tetragonal RuMn (P4/mmm) was studied in LDA, where its average volume per atom equals 11.8 Å^3/atom.

Within SevenNet-0 (machine-learned potential), Cu2Cr3SbS8 (R-3m) is found to have an average volume per atom of 18.2 Å^3/atom.

cubic TiGa7 (Fm-3m) was studied in PBEsol, where its average volume per atom equals 16.6 Å^3/atom.

InSH (P-6m2) was studied in r2SCAN, where its average volume per atom equals 14.5 Å^3/atom.

Within LDA, orthorhombic Ca2In (Cmcm) (at 3 GPa) is found to have an average volume per atom of 27.1 Å^3/atom. When Ca2In (Pnma) at ambient pressure is measured, the volume is 32.53 Å³/atom (diffraction).

Within HSE06, monoclinic Sc2Ge2O7 (C2/m) (at 9 GPa) is found to have an average volume per atom of 11.8 Å^3/atom.

Within PET-OMAD-S+D3(BJ) (machine-learned potential), CO2-I (at 0.5 GPa) is found to have an average volume per atom of 13.7 Å^3/atom. Measurements on CO2 (Pa-3) at ambient pressure find a volume of 14.82 Å³/atom (150 K, diffraction).

Within rev-vdW-DF2, HfZr2PtTe8 (P2/m) is found to have an average volume per atom of 28.8 Å^3/atom.

Within PBEsol, orthorhombic TiTa2C (Cmmm) is found to have an average volume per atom of 14.8 Å^3/atom.

Within WC, ScSnIO6 (P312) is found to have an average volume per atom of 12.6 Å^3/atom.

Within PBEsol, NbWGe2Si2 (C2/m) (+0.8% biaxial strain in the (001) plane) is found to have an average volume per atom of 14.8 Å^3/atom.

IrPbTe4 (P2/m) was studied in LDA, where its average volume per atom equals 27.1 Å^3/atom.